| Compound | Space group | System | observed | Method | Result |
|---|---|---|---|---|---|
| Ca2CoAlO5 | Ima2, No. 46 | - | - | PBE+U | volume 12.1 Å³/atom |
| Ti5Ga4 | P63/mcm, No. 193 | - | volume 16.21 Å³/atom (diffraction) | PBEsol | volume 15.5 Å³/atom |
| SmSI-type hafnium nitride chloride | - | under biaxial strain of +1.5% in the (0001) plane, other dimensions fixed | - | PBE+D3(BJ) | mean distance to the nearest neighbour 2.337 Å; shortest distance from Cl to its first shell of neighbours 2.747 Å; longest distance from Cl to its first shell of neighbours 3.042 Å |
| Ta2WS6 | Cm, No. 8 | under biaxial strain of +1.5% in the (001) plane | - | PBE+D3(BJ) | volume 18.6 Å³/atom |